Computed values

Au₄Zn (#139) / PET-OMat-S (machine-learned potential) / polycrystalline shear modulus in the Voigt-Reuss-Hill approximation 13.22 GPa / Hill-averaged Young's modulus 38.31 GPa / elastic stiffness constant C11 133.3 GPa / elastic stiffness constant C12 118.2 GPa / elastic stiffness constant C13 123.6 GPa / elastic stiffness constant C33 129.4 GPa
LiYTe₂ (#141) / DFT-PBEsol / mean atomic volume 27.7 A^3/atom
SrIn₂H₂ (#164) / DFT-PBEsol / E_f -0.32 eV per atom
Pt₆CdAg₃ (#6), +2.25% biaxial strain in (010), no Poisson relaxation / DFT-PBEsol / DOS within ~0.2 eV of E_F 0.672 states/eV per atom / E_strain 21.87 meV/atom / mean in-plane normal stress in the tension-positive convention 9.246 GPa
LiIO3 (P63) / AM05 / mean atomic volume 13.2 A^3/atom; vs measured: volume = 13.44 Å³/atom (diffraction)
TiV₂Si₂C₅ (#156) / DFT (r2SCAN) / mean atomic volume 11.3 A^3/atom
YbMg₂Sb₂ (#164) / DFT-PBEsol / lowest zone-center optical phonon frequency (negative if imaginary) 82.87 cm-1
Sn₃CuO₄ (#38) / hybrid DFT (HSE06) / computed E_gap 0.00 eV
hexagonal H₄NF, 6 GPa / hybrid DFT (HSE06) / mean atomic volume 8.2 A^3/atom; vs measured: H4NF (P63mc) at ambient pressure: volume = 10.17 Å³/atom (diffraction)
Ba₂Ag₅LaSe₅S (#8) / DFT (r2SCAN) / E_f -1.23 eV per atom
Mg₄NiRh (#65), under biaxial strain of -3% in the (010) plane / hybrid DFT (HSE06) / computed E_gap 0.00 eV
La₂BiSb (#123) / TM / E_f -1.19 eV per atom
BeHgS2 (P-4m2) / DFT-PBEsol / lowest zone-center optical phonon frequency (negative if imaginary) 61.50 cm-1
Ag₂Cu₂TiTe₄ (#121), under biaxial strain of -1.5% in the (001) plane / r²SCAN+rVV10 / E_strain 2.372 meV/atom / mean in-plane normal stress in the tension-positive convention -0.986 GPa
MnCo₂Bi (#71) / PBEsol+DMFT / computed E_gap 0.00 eV
Ca6Sn2O (Fm-3m) / DFT (r2SCAN) / E_f -1.23 eV per atom
Mg5Se2Te3 (I-4m2) / HISS / elastic stiffness constant C33 51.74 GPa / elastic stiffness constant C44 21.27 GPa / Hill-averaged Poisson ratio 0.342 / longitudinal sound velocity v_l (polycrystalline) 4.181 km s⁻¹ / aggregate shear-wave velocity V_S 2.050 km s⁻¹ / Debye temperature from elastic constants 219.7 K
In₃PAsSb (#21) / PET-OMat-S (machine-learned potential) / mean atomic volume 30.7 A^3/atom
NiPtAl₂ (#123) / hybrid DFT (HSE06) (remark: without LO-TO splitting) / highest-frequency Γ mode without LO–TO splitting 340 cm-1
Rb2HI (P4/mmm) / DFT (LDA) (remark: doubtful: the cell and its end members may not have kept one structure) / enthalpy of mixing ΔH_mix from the Fm3̄m end members RbI and RbH 122.2 meV/atom
HfZrSn₂O₈ (#5) / DFT-PBEsol / average electronic part of the relative permittivity 5.127 / isotropically averaged refractive index n(λ → ∞) 2.264
F (#69), 3 GPa / RS-DDH / computed minimum direct band gap 9.763 eV
Ti₂VSi₂ (#127), under uniaxial strain of +0.5% in the [110] direction / hybrid DFT (HSE06) / computed E_gap 0.00 eV
CaInAsO (#186) / DFT (r2SCAN) / lowest zone-center optical phonon frequency (negative if imaginary) 49.48 cm-1